How well do first-principles methods describe NdB2C2 (P4/mbm)?

Volume: expt.: 10.91 Å³/atom (diffraction) | calculated: DFT-r2SCAN 11.09 Å³/atom